DFT results

Within PET-MAD-S 1.6 (machine-learned potential), Hf2ZrSe5S (Cm) is found to have an average volume per atom of 25.0 Å³/atom. B19 AuTi martensite was studied in AM05, where its average volume per atom equals 16.3 Å³/atom. As measured, AuTi (Pm-3m) has a volume of 17.23 Å³/atom (diffraction). Within rigid-ion Morse (force field), Mg3ZnO4 (P4/nmm) is found to have an average volume per atom of 9.4 Å³/atom. Within DFT-r2SCAN, Mo4N3 (I4/mmm) is found to have an average volume per atom of 11.0 Å³/atom.